Measurements on SrHfO3 (Pnma) find a band gap of 6.1 eV (film, spectroscopic ellipsometry).
Task: estimate the HSEsol result for vanadium incorporated on the Sr sublattice in orthorhombic strontium hafnium oxide [Pnma, no. 62] (1 in 8).
Answer: calculated maximum bandgap in the neighbourhood of the Fermi energy 3.081 eV, calculated ε(lowest unoccupied) − ε(highest occupied) 3.081 eV, net μ_spin per cell 3 μB and maximum site-projected spin moment 2.366 μB

Task: estimate the r2SCAN meta-GGA result for Ca incorporated on the Na sublattice in CsNa2H3 [Immm, no. 71] (1 in 18).
Answer: calculated maximum bandgap in the neighbourhood of the Fermi energy 3.038 eV and calculated ε(lowest unoccupied) − ε(highest occupied) 0.000 eV

Q: What does r2SCAN+D3(BJ)-ATM give for I incorporated on the Te sublattice (site 3 of 4) in Cd2ZnSeTe2 [P3m1, no. 156] (1 in 16)?
A: The calculated maximum bandgap in the neighbourhood of the Fermi energy is 0.907 eV and the calculated ε(lowest unoccupied) − ε(highest occupied) is 0.000 eV.

Q: What does GW (G0W0 from PBEsol) give for the neutral Te vacancy (site 1 of 6) in ScSb5Se3Te6 [P1, no. 1] (30-atom cell)?
A: The calculated maximum bandgap in the neighbourhood of the Fermi energy is 0.776 eV and the calculated ε(lowest unoccupied) − ε(highest occupied) is 0.776 eV.

Q: What does r2SCAN+rVV10 give for As incorporated on the O sublattice (4-fold site) in KSbP2O8 [R-3, no. 148] (1 in 32)?
A: The calculated maximum bandgap in the neighbourhood of the Fermi energy is 1.799 eV and the calculated ε(lowest unoccupied) − ε(highest occupied) is 0.000 eV.

In experiments on undoped ScNbO4 (monoclinic wolframite-type, P2/c), the band gap is 4.8 eV (powder, UV-vis diffuse reflectance).
Task: estimate the M06-2X result for Er incorporated on the Sc sublattice in wolframite-type scandium orthoniobate [P2/c, no. 13] (1 in 4) (remark: doubtful).
Answer: calculated maximum bandgap in the neighbourhood of the Fermi energy 8.561 eV

Q: What does DFT (PBEsol) give for BeGePAs [I2_12_12_1, no. 24]?
A: The calculated maximum bandgap in the neighbourhood of the Fermi energy is 0.576 eV and the calculated ε(lowest unoccupied) − ε(highest occupied) is 0.576 eV.

Q: What does HSE12 give for neutral antisite Al on the Ga sublattice in GaAlS3 [R32, no. 155] (40-atom cell)?
A: The calculated maximum bandgap in the neighbourhood of the Fermi energy is 2.760 eV and the calculated ε(lowest unoccupied) − ε(highest occupied) is 2.760 eV.

Q: What does HSE06 hybrid DFT give for Sr3La4O9 [R3, no. 146]?
A: The calculated maximum bandgap in the neighbourhood of the Fermi energy is 4.626 eV and the calculated ε(lowest unoccupied) − ε(highest occupied) is 4.626 eV.

In the lab, ZnTiO3 (R-3) shows a band gap of 3.1 eV.
Task: estimate the BEEF-vdW result for LiNbO3-type zinc metatitanate [R3c, no. 161].
Answer: calculated maximum bandgap in the neighbourhood of the Fermi energy 2.922 eV and calculated ε(lowest unoccupied) − ε(highest occupied) 2.922 eV

As measured, undoped MgTiO3 (geikielite, R-3) has a band gap of 3.7 eV.
Q: What does HSE06 hybrid DFT give for Zn incorporated on the Mg sublattice in LiNbO3-type magnesium titanium trioxide [R3c, no. 161] (1 in 8)?
A: The calculated maximum bandgap in the neighbourhood of the Fermi energy is 5.051 eV and the calculated ε(lowest unoccupied) − ε(highest occupied) is 5.051 eV.

Q: What does HSE06 hybrid DFT give for Cd incorporated on the Tl sublattice (site 1 of 2) in FrTl3I4 [Cmmm, no. 65] (1 in 12)?
A: The calculated maximum bandgap in the neighbourhood of the Fermi energy is 1.749 eV, the calculated ε(lowest unoccupied) − ε(highest occupied) is 0.953 eV, the net μ_spin per cell is 1 μB and the maximum site-projected spin moment is 0.536 μB.